Task: estimate the PBEsol result for molybdenum tantalum vanadium carbide (MoTa2V3C3) (No. 156).
Answer: bulk resistivity at room temperature 24 μΩ-cm

Q: What does PBEsol give for strontium niobium oxide (SrNbO3) (No. 167)?
A: The bulk resistivity at room temperature is 10 μΩ-cm.
Experiment gives SrNbO3 (Pm-3m) a resistivity of 28.2 μΩ cm (film, 300 K, four-probe).